Calculated properties

## triclinic C7H7ClO4 (P-1, triclinic), at 1 GPa
PET-MAD-S 1.6+D3(BJ) (machine-learned potential) results
lowest ω_opt(Γ) (< 0 if imaginary): 48.03 cm-1

## WMn2AlB4 (Pmmm)
DFT-LDA results
average volume per atom: 8.8 A^3/atom

## cubic InAuSb (F-43m, cubic)
MS2 results
ΔEf: -0.10 eV atom⁻¹

## Sr2Bi2O7 (C2/m)
SevenNet-0 (machine-learned potential) results
bulk modulus: 55 GPa

## tetragonal ZrV2WN2 (I-4m2, tetragonal)
GAM results
DOS near EF (about ±0.4 eV): 0.518 states/eV per atom

## NdNiAl2 (Cmcm), -2% uniaxial strain along [001]
PET-OMat-S (machine-learned potential) results
average volume per atom: 19.0 A^3/atom

## orthorhombic V3Mn3Ge2 (Pmm2, orthorhombic)
MACE-MPA-0 (machine-learned potential) results
bulk modulus: 126 GPa

## Ba2N6IBr (Pm)
r2SCAN meta-GGA results
ΔEf: -0.93 eV atom⁻¹

## Fr3YLu2S6 (C2/m), at 4 GPa
HSE06 hybrid DFT results
length of lattice vector a: 6.843 angstrom
cell parameter along the b axis: 11.85 angstrom
cell parameter along the c axis: 8.302 angstrom
calculated density: 6.670 g/cm3
mean NN distance: 2.869 angstrom
minimum first-shell distance around Y: 2.723 angstrom

## tetragonal SnZn4Se5 (I4/mmm, tetragonal), at 15 GPa
DFT (PBEsol) results
average volume per atom: 17.2 A^3/atom

## monoclinic Cs2RbTl3I6 (C2/m, monoclinic), (001) in-plane biaxial strain of -2.4%
PET-OMat-S (machine-learned potential) results
strain energy per atom: 2.264 meV per atom
average in-plane normal stress (+ tensile, − compressive): -0.295 GPa

## monoclinic BiAs3Se6 (P21/m, monoclinic), (001) in-plane biaxial strain of +0.75%
r2SCAN meta-GGA results
hole effective mass mh* harmonically averaged over directions: 0.654 m_e
strain energy per atom: 0.512 meV per atom
average in-plane normal stress (+ tensile, − compressive): 0.415 GPa

## V2TiSi2C5 (P3m1)
r2SCAN meta-GGA results
length of lattice vector a: 3.151 angstrom
cell parameter along the c axis: 13.18 angstrom
calculated density: 3.899 g/cm3
mean NN distance: 1.913 angstrom
minimum first-shell distance around C: 1.859 angstrom
longest center-to-vertex distance in the C coordination polyhedron: 2.098 angstrom

## orthorhombic Hf2B3 (Cmcm, orthorhombic)
PET-OMat-S (machine-learned potential) results
average volume per atom: 11.1 A^3/atom

## monoclinic Ga2Al2NAs3 (Cm, monoclinic)
HSE06 hybrid DFT results
ΔEf: -0.48 eV atom⁻¹

## rhombohedral FeNi2Au (R-3m, rhombohedral), (0001) in-plane biaxial strain of +0.75%
DFT (PBEsol) results
theoretical band-gap energy: 0.00 eV

## orthorhombic CdH2F4 (Fddd, orthorhombic)
PET-MAD-S 1.6 (machine-learned potential) results
ΔEf: -2.02 eV atom⁻¹

## monoclinic IrRh5Al8 (P2/m, monoclinic), (001) in-plane biaxial strain of +1.5%
OFR2 results
theoretical band-gap energy: 0.00 eV

## SnGe3C6 (R3m)
DFT (PBEsol) results
average volume per atom: 11.6 A^3/atom

## M'-type lutetium orthotantalate
r2SCAN meta-GGA results
length of lattice vector a: 5.068 angstrom
cell parameter along the b axis: 5.423 angstrom
cell parameter along the c axis: 5.251 angstrom
calculated density: 9.719 g/cm3
mean NN distance: 1.972 angstrom
β (conventional cell): 96.13 degrees
observed: a = 5.237, b = 5.424, c = 5.058 Å (M'-type fergusonite, P2/a, ceramic, P2/a setting, powder XRD, on the paper's own axes); LuTaO4 (phase not stated): density = 9.75 g/cm³

## Sc3In2Al2N7 (R3m)
HSE06 hybrid DFT results
theoretical band-gap energy: 2.04 eV

## tetragonal Ce3ZnN (P4/mmm, tetragonal)
DFT-LDA results
DOS near EF (about ±0.2 eV): 2.373 states/eV per atom

## rock-salt calcia, +2.4% [110] uniaxial strain
WC results
theoretical band-gap energy: 3.50 eV
observed: unstrained CaO (Fm-3m): band gap = 6.9 eV (direct, from optical data)

## Co4Ag3 (R-3m), +1.5% uniaxial strain along [11-20]
PBEsol+DMFT results
maximum dynamically screened moment of a d shell in the paramagnetic state: 1.173 Bohr magnetons
maximum equal-time d-shell moment: 1.744 Bohr magnetons
quasiparticle mass enhancement: 3.246